Calculated properties

| Compound | Space group | Case | expt. | Method | Remark | Computed smallest direct gap [eV] |
|---|---|---|---|---|---|---|
| Co4AsP3S4 | Cm, monoclinic | - | - | HSE06 | doubtful | 1.119 |
| ilmenite-type MgGeO3 | - | -1% axial strain in the [0001] direction | unstrained MgGeO3 (Pbca): optical gap = 5.68 eV (polycrystal, 295 K, diffuse reflectance) | r2SCAN+rVV10 | - | 4.962 |